When Ge₂I₆Mn (C2/m, No. 12) is calculated with SCAN+rVV10, the atomic volume is 35.2 Å³ per atom.
Experimentally, Na2GeTeO6 (P-31c) has a volume of 11.96 Å³/atom (diffraction). We ran MACE-MPA-0 (machine-learned potential) on Na2GeTeO6 (R-3) and found that its atomic volume is 11.0 Å³ per atom.
We ran BEEF-vdW on NaZr2SbTe2 (R-3m) and found that its atomic volume is 27.7 Å³ per atom.
When Cd₄HgSeTe₄ (I4̄, No. 82) is calculated with MACE-MPA-0 (machine-learned potential), the atomic volume is 35.3 Å³ per atom.
When AgAs₂LiSr₂ (P4̄m2, No. 115) is calculated with DFT-HSE06, the atomic volume is 24.1 Å³ per atom.
In experiments on ZrAl3 (I4/mmm) at ambient pressure, the volume is 17.28 Å³/atom (diffraction). We ran r²SCAN+SOC on L12 ZrAl3 (Pm-3m) (at 3 GPa) and found that its atomic volume is 16.6 Å³ per atom.
When Al₄Cu₅In (P4/mmm, No. 123) is calculated with r²SCAN+SOC, the atomic volume is 13.8 Å³ per atom.
When As₅Ga₅InP (P3m1, No. 156) is calculated with r²SCANh+SOC, the atomic volume is 23.1 Å³ per atom.
We ran DFT-HSE06 on B₂CuIr₂Sc (Cmmm, No. 65) and found that its atomic volume is 12.4 Å³ per atom.
When PtTiZn (P4mm, No. 99) is calculated with DFT-PBEsol, the atomic volume is 14.6 Å³ per atom.
We ran optB86b-vdW on Ag₂In₂MgSr (P3̄m1, No. 164) and found that its atomic volume is 24.4 Å³ per atom.
When AgAl₂Co₄Cu (Cmmm, No. 65) is calculated with DFT-PBEsol (remark: doubtful: it relaxed to a cell whose proportions differ from the given one's by over 8%), the atomic volume is 12.0 Å³ per atom.
When CaIn₂O₆Ti (R3, No. 146) (under an applied pressure of 6 GPa) is calculated with DFT-PBEsol, the atomic volume is 11.9 Å³ per atom.
When SnWS4 (R3m) is calculated with optB88-vdW, the atomic volume is 20.6 Å³ per atom.
We ran MACE-MPA-0+D3(BJ) (machine-learned potential) on HfS₄Zr (P3̄m1, No. 164) ((0001)-plane biaxial strain: +1.5%) and found that its atomic volume is 22.3 Å³ per atom.
We ran DFT-PBEsol on CdZn3Te4 (P-4m2) (-0.8% biaxial strain in the (001) plane) and found that its atomic volume is 29.2 Å³ per atom.